compound  symmetry  theory  remark  calculated band gap [eV]  lab value
Cs3AlO3  C2/m  HSE06  -  4.19  -
Zn2GeON2  I-4m2  r2SCAN  -  1.27  -
Hf2TiRhIr2BiSb2  I-4m2  r2SCAN  -  1.23  -
Cs4TiSiAs4  I222  HSE06  -  1.27  -
ordered Rb0.5K0.5Te  P-62m  HSE06  -  1.01  -
LiBTe2  I-42d  r2SCAN+rVV10  -  1.48  -
Nb2MoO8  P21  HSE06  -  3.82  -
strontium gallate  Pmmn  PBE0  -  5.52  SrGa2O4 (phase not stated): optical gap = 4.7 eV (optical absorption)
AlNbO3  P-6m2  r2SCAN+rVV10  -  1.71  -
Si17C18  Cm  DD-RSH-CAM  -  2.97  -
LuWB4  Cmmm  HSE06  -  0.00  -
NaAgIn2Se4  R-3m  HSE06  -  0.79  -
Y2Zr3Pt6Sb6  Cm  HSE06  -  1.05  -
black arsenic  -  HSE06  -  0.32  band gap = 0.3 eV (black arsenic, direct, bulk)
RbTlIn2Se4  I422  HSE06  -  2.97  -
FeCo3Si8  Pm-3m  r2SCAN  -  0.00  -
ordered GeSe0.75S0.25  P-1  HSE06  -  1.47  GeSe0.75S0.25 (alloy, Pnma): band gap = 1.27 eV (nanostructure, diffuse reflectance)
TiGe7O16  Cmmm  HSE06  -  3.32  -
KNaTeS2  Cmc21  DD-r2SCANH with spin-orbit coupling  -  1.71  -
MgIn2SnN4  Pmn21  DD-RSH-CAM with spin-orbit coupling  -  1.71  -
ScAlCTe  P41  r2SCAN  -  1.59  -
NdOs3IrSb12  R-3  HSE06  4f levels left out  0.41  -
BaLaHfIrS6  P21  HSEsol  -  1.64  -
Cu3AgP8  P21  HSE06  -  1.46  -